Simulation summary

A 2D form of PbGeCTe (#160) (2-layer) was studied in DFT-LDA, where its density of states within about 0.2 eV of the Fermi level equals 0.240 states/eV per atom.
distrontium cuprate(001) surface (#71) (12.5 Å thin film) was studied in optB86b-vdW (remark: doubtful), where its density of states within about 0.2 eV of the Fermi level equals 0.114 states/eV per atom.
rock-salt hafnium carbide(001) surface (9.2 Å thin film) was studied in GGA-PBEsol, where its density of states within about 0.2 eV of the Fermi level equals 0.158 states/eV per atom.
AuCuGe₂(101̄0) surface (#164) (3.4 Å thin film) was studied in GGA-PBE (remark: doubtful), where its density of states within about 0.2 eV of the Fermi level equals 0.466 states/eV per atom.
A (001) surface slab of indium (approximately 7 Å thick, with Ni on the outermost In sites) was studied in GGA-PBE, where its density of states within about 0.2 eV of the Fermi level equals 1.023 states/eV per atom, its spin polarisation near the Fermi level equals -21.92 % and its largest spin moment on one atom equals 0.249 μB.
HfGa2-type TiAl₂(001) surface (12.1 Å thin film) was studied in r2SCAN meta-GGA, where its density of states within about 0.2 eV of the Fermi level equals 0.438 states/eV per atom.
NbMnP(010) surface (#62) (5.4 Å thin film) was studied in r2SCAN meta-GGA, where its density of states within about 0.2 eV of the Fermi level equals 0.718 states/eV per atom, its spin polarisation near the Fermi level equals -0.94 % and its largest spin moment on one atom equals 3.493 μB.
Within r2SCAN meta-GGA, W₅Mo(010) surface (#65) (4.5 Å thin film) is found to have a density of states within about 0.2 eV of the Fermi level of 0.945 states/eV per atom.
rock-salt indium nitride(110) surface (#225) (9.8 Å thin film) was studied in GGA-PBEsol, where its density of states within about 0.2 eV of the Fermi level equals 0.147 states/eV per atom.
The (10-10) surface of NiAg (R-3m) (5.4 Å film) was studied in DFT-LDA (remark: doubtful), where its density of states within about 0.2 eV of the Fermi level equals 1.403 states/eV per atom.
Within DFT-LDA, Sn₂GePb (#156) is found to have a density of states within about 0.2 eV of the Fermi level of 0.218 states/eV per atom and a mean Fermi velocity of 4.090 10⁵ m/s.
A sheet of HfZrSe2Te2 (P2/m) (2 layers) was studied in r²SCAN+D3(BJ), where its density of states within about 0.2 eV of the Fermi level equals 0.093 states/eV per atom.
A 2D form of tantalum disulfide (#166) (number of layers: 1) was studied in LDA+SOC, where its density of states within about 0.2 eV of the Fermi level equals 0.529 states/eV per atom.
The (11-20) surface of delafossite PdCoO2 (R-3m) (7.2 Å film) was studied in GGA-PBE, where its density of states within about 0.2 eV of the Fermi level equals 0.548 states/eV per atom.
Experiment gives FeCoNi (alloy, Fm-3m) a shear modulus of 65 GPa (isotropic average from single-crystal sound velocities). Experiment gives FeCoNi (fcc, Fm-3m) a Young's modulus of 162.3 GPa (tensile test). Within GGA-PBEsol, FeCoNi (P3m1) is found to have a density of states within about 0.2 eV of the Fermi level of 1.242 states/eV per atom, a mean Fermi velocity of 2.453 10⁵ m/s, a spin polarisation near the Fermi level of -61.96 %, a shear modulus (Hill average) of 64.75 GPa, a Young's modulus (Hill average) of 175.8 GPa and an elastic constant C11 of 322.1 GPa.
C54 titanium disilicide (#70) was studied in GGA-PBEsol, where its density of states within about 0.2 eV of the Fermi level equals 0.374 states/eV per atom.